DFT results

Q: What does rigid-ion Morse (force field) give for Sn2GeSiO8 [No. 6] ((001) plane strained biaxially by +0.5%)?
A: The volume is 10.4 Å³ per atom.

In experiments on NaNbO2 (P63/mmc), the volume is 11.01 Å³/atom (diffraction).
Task: estimate the PW91 result for NaNbO2 [No. 156].
Answer: volume 11.7 Å³ per atom

Q: What does PBE+D3 give for AlGaN2 [P4/mmm] (+0.5% uniaxial strain along [110])?
A: The volume is 9.0 Å³ per atom.

Q: What does DFT-PBE give for MoRu3 [P-6m2]?
A: The volume is 14.2 Å³ per atom.

Experiment gives Sb2Te3 (R-3m) a volume of 31.24 Å³/atom (diffraction).
Q: What does DFT (LDA) give for Sb2Te3 [No. 166]?
A: The volume is 31.4 Å³ per atom.

Q: What does DFT-PBE give for V6Ni6C [No. 227]?
A: The volume is 11.6 Å³ per atom.

Experimentally, unstrained NaBF4 (Cmcm) has a volume of 12.11 Å³/atom (diffraction).
Task: estimate the PET-OMat-S (machine-learned potential) result for ferruccite (NaBF4) ((001) plane strained biaxially by +1%).
Answer: volume 12.8 Å³ per atom

Q: What does PET-MAD-S 1.6 (machine-learned potential) give for ordered W0.5Mo0.5C [No. 25]?
A: The volume is 10.5 Å³ per atom.

Q: What does DFT (LDA) give for AlB5N6 [No. 8] ((001) plane strained biaxially by +1.6%)?
A: The volume is 6.6 Å³ per atom.

Q: What does PW91 give for SrCd2Si2 [No. 164]?
A: The volume is 25.8 Å³ per atom.

Q: What does DFT-PBEsol give for ZnP4 [P41212] (-2.4% uniaxial strain along [100])?
A: The volume is 17.6 Å³ per atom.

Task: estimate the DFT-PBE result for MgCdSn2O6 [R3] (at 4 GPa).
Answer: volume 12.2 Å³ per atom